Calculated properties

Formula & Symmetry & Case & Theory & Remark & Result & experiment \\
\hline
MgZnO2 & Ama2 & - & PBE & - & formation enthalpy -2.0 eV/atom & - \\
NbO$_5$Sb & No. 36 & - & PBEsol & doubtful: the cell and its end members may not have kept one structure & ΔH$_{mix}$ relative to Sb$_2$O$_5$ (Cmcm) and Nb$_2$O$_5$ (Cmcm) 17.44 meV atom⁻¹ & - \\
ordered Hf$_{0.8}$Zr$_{0.2}$Se$_2$ & No. 12 & 2D sheet, 2 layers & r2SCAN+rVV10 & - & VBM depth below vacuum 5.9 eV & - \\
MoTi(001) & No. 11 & 5.1 Å film & EAM (force field) & - & surface formation energy 1.7 J/m² & - \\
NiPdSi$_2$ & No. 4 & - & PBEsol & - & V/N 13 Å^3/atom & - \\
zinc-blende cadmium sulphide(110) & - & 10.3 Å film & PBEsol & - & VBM depth below vacuum 5.9 eV & CdS (phase not stated): ionisation energy 6.7 eV (single crystal, (110) face, 1x1 surface) \\
B$_2$NP & - & 2D sheet & PBE+D4 & - & ω$_{max}$(Γ) of the simulation cell 1243 cm^-1 & - \\
AsGa$_3$Sb$_2$(100) & No. 119 & 6.3 Å film & PBE+D3(BJ) & doubtful: it includes the strain energy of another functional's geometry & surface formation energy 0.7 J/m² & - \\
monoclinic hafnia & - & Y-on-Hf substitution (Y$_{Hf}$), 1 in 8 & PBE & - & calculated widest band gap in the vicinity of the Fermi level 4.254 eV; calculated HOMO-LUMO energy gap ΔE$_{HL}$ 0.000 eV & undoped HfO2 (monoclinic, P21/c): band gap 5.7 eV \\
Bi$_5$SbSeTe$_8$ & No. 8 & 2D sheet, 1 layer & PBE+D3(BJ) & - & nearest-neighbor distance averaged over all atoms 3.053 Å; vertical height h between the lowest and highest atoms 7.550 Å; cell parameter a 4.305 Å; cell length b 22.41 Å & - \\
HfS$_3$SeZr & - & 2D sheet & BLYP & doubtful: it includes the strain energy of another functional's geometry & mixing energy relative to isostructural HfZrSe$_4$ and HfZrS$_4$ sheets 1.824 meV atom⁻¹ & - \\
AlCuSe$_4$Zn$_2$ & No. 121 & Cd-on-Al substitution (Cd$_{Al}$), 1 in 4 & PBE & doubtful & net spin magnetisation per cell 0.349 Bohr magnetons; maximum spin magnetic moment on a single atom 0.062 Bohr magnetons & - \\
R8 silicon(11$\bar{2}$0) & No. 148 & 11.7 Å film, hydrogen-capped & LDA & doubtful: it includes the strain energy of another functional's geometry & surface energy referenced to the bulk and molecular H$_2$ -0.026 J/m² & - \\
LiAuAsCl & Pmmn & (010) surface, 9.5 Å film & PBE & doubtful & E$_{vac}$ − E$_F$ 4.7 eV & - \\
ordered GaTe$_{0.5}$Se$_{0.5}$ & No. 164 & 2D sheet, 1 layer & PBE+D3(BJ) & - & formation enthalpy -0.3 eV/atom & - \\
Al$_5$GaTi$_6$(001) & No. 12 & 5.9 Å film & PET-MAD-S 1.6 (machine-learned potential) & - & surface formation energy 1.9 J/m² & - \\
CaH$_8$Mg$_3$ & No. 71 & neutral vacancy on the Mg sublattice (V$_{Mg}$) (site 2 of 2), 24-atom cell, from the pure elements & r2SCAN+D3(BJ) & doubtful: it includes the strain energy of another functional's geometry & formation enthalpy 3.5 eV & - \\
Si4Ge3Sn & P3m1 & As substituting for Sn, 1 in 4 & PBEsol & - & substitutional energy 0.0 eV & - \\
Mg2STe & P3m1 & - & r2SCAN & - & average high-frequency dielectric constant 4.486; long-wavelength refractive index n$_∞$ averaged over polarisation directions 2.118; birefringence (n$_e$ − n$_o$) 0.017 & - \\
K2NiF4-type O$_4$Sr$_2$V(001) & - & 6.3 Å film & PBEsol & - & magnetization M 0.1 μB/atom & - \\
CuInSSe & No. 9 & - & PET-OMat-S (machine-learned potential) & - & formation enthalpy -0.5 eV/atom & - \\
Cu$_5$Ir & No. 12 & - & r2SCAN & - & V/N 12 Å^3/atom & - \\
Mg$_3$SSe$_2$(100) & No. 119 & 8.3 Å film & PBE+D3(BJ) & - & VBM depth below vacuum 6.3 eV & - \\
GeN$_8$Si$_3$Sn$_2$ & No. 6 & - & r2SCAN0 & - & calculated widest band gap in the vicinity of the Fermi level 4.276 eV; calculated HOMO-LUMO energy gap ΔE$_{HL}$ 4.276 eV & - \\
Nb2AsP & Pc & Hf substituting for Nb (site 2 of 2), 1 in 16 & r2SCAN & - & calculated HOMO-LUMO energy gap ΔE$_{HL}$ 0.000 eV & - \\
ordered GaP$_{0.4}$As$_{0.6}$ & No. 44 & - & GLLB-SC & - & calculated bandgap energy 1.6 eV & GaP0.4As0.6 (alloy, F-43m): band gap 1.91 eV (300 K) \\
CdHgSeTe & No. 156 & Cl-on-Se substitution (Cl$_{Se}$), 25% Cl & PBE & - & calculated HOMO-LUMO energy gap ΔE$_{HL}$ 0.000 eV & - \\
CNbTa(11$\bar{2}$0) & No. 156 & 6.3 Å film & PBE & - & surface formation energy 3.3 J/m² & - \\
Heusler Au$_2$InLu & - & - & PBEsol & - & DOS near E$_F$ (about ±0.4 eV) 0.388 states/eV per atom & - \\
Ca$_2$SnO$_4$ (calcium orthostannate) & No. 55 & - & r2SCAN & doubtful: it includes the strain energy of another functional's geometry & formation enthalpy -2.8 eV/atom & - \\
HgS$_2$Sn & No. 160 & 2D sheet, 1 layer & rev-vdW-DF2 & - & calculated bandgap energy 0.0 eV & - \\
ordered Zr$_{0.5}$Ti$_{0.5}$Si(100) & No. 31 & 7.5 Å film & PET-OMat-S (machine-learned potential) & - & surface formation energy 1.8 J/m² & - \\